Calculations on BaPbSO$_{6}$ (P312, trigonal) with HSE06 hybrid DFT yield a calculated bandgap energy of 3.13 eV.
With r2SCAN meta-GGA, we obtain for Na$_{2}$SrMgBi$_{2}$ (P-4m2, tetragonal) an electron effective mass of 0.08 m₀.
Calculations on CaPtGe (P6$_{3}$/mmc, hexagonal) with vdW-DF-cx yield an electronic density of states near the Fermi level (within about 0.2 eV) of 0.558 states/eV per atom.
With SevenNet-0 (machine-learned potential), we obtain for Mg$_{3}$Sc$_{4}$Cu (P4/mmm, tetragonal) (remark: doubtful: it relaxed to a cell whose proportions differ from the given one's by over 8%) a bulk modulus B of 61 GPa.
With DFT-LDA, we obtain for SiC (Cmmm, orthorhombic) (at p = 8 GPa) a volume of 13.2 Å3/atom. In the lab, SiC (R3m) at ambient pressure shows a volume of 10.33 Å³/atom (diffraction).
Calculations on RbNaO (F-43m, cubic) with r2SCAN meta-GGA yield a photon energy at which the absorption coefficient reaches 10 μm⁻¹ of 3.141 eV, a R(589 nm) of 10.88 %, a refractive index at 589 nm of 1.984, an extinction coefficient k at 589 nm of 0.002, a refractive index at 193 nm of 1.819 and an extinction coefficient k at 193 nm of 1.042.
With HSE06 hybrid DFT, we obtain for LaPbSbO$_{6}$ (P312, trigonal) (+2% (11-20) biaxial strain, out-of-plane dimension fixed) a calculated min. direct gap of 3.571 eV.
Calculations on Y$_{3}$O (P6$_{3}$22, hexagonal) with SevenNet-0 (machine-learned potential) yield a ΔH$_{f}$ of -1.42 eV atom⁻¹.
Calculations on LaOBr (P4/nmm, tetragonal) (at p = 1 GPa) with DFT (PBEsol) yield a volume of 20.4 Å3/atom. In experiments on LaOBr (P4/nmm) at ambient pressure, the volume is 21.31 Å³/atom (diffraction).
With PET-OMat-S (machine-learned potential), we obtain for CdAlSbSe (R3m, rhombohedral) (-3.6% (0001) biaxial strain) a strain energy of 22.96 meV atom⁻¹ and an average in-plane stress (σ$_{xx}$ + σ$_{yy}$)/2 (tensile > 0) of -3.525 GPa.
With r2SCAN meta-GGA, we obtain for RbKCd$_{2}$As$_{2}$ (P-3m1, trigonal) a lowest zone-center optical phonon frequency (negative if imaginary) of 40.04 cm⁻¹.
With HSE06 hybrid DFT, we obtain for LiCaZrAu (F-43m) a calculated bandgap energy of 0.00 eV.